DFT results

PET-OMAD-S (machine-learned potential) run on aluminium nitride (Fm-3m, no. 225) finished: volume per atom = 8.3 Å³/atom [experiment: AlN (P63mc): volume 10.43 Å³/atom (diffraction)]
r²SCAN+SOC run on B6N3SbP2 (P31m) finished: volume per atom = 9.7 Å³/atom
GFN1-xTB (tight binding) run on Si3Ge5 (Cm) finished: volume per atom = 24.3 Å³/atom
PET-MAD-S 1.6 (machine-learned potential) run on Hf2MnCo (P4/mmm) finished: volume per atom = 15.4 Å³/atom
PET-OMAD-S (machine-learned potential) run on GaIn₂AlN₄ (Cm, no. 8) finished: volume per atom = 13.1 Å³/atom
PBE run on Pb2MoO5 (C2/m) finished: volume per atom = 18.6 Å³/atom [experiment: volume 16.98 Å³/atom (diffraction)]
GFN1-xTB (tight binding) run on Ga₄CdZnO₈ (F-43m, no. 216) finished: volume per atom = 11.9 Å³/atom
rev-vdW-DF2 run on W2Mo2SeTe7 (Pm) finished: volume per atom = 24.8 Å³/atom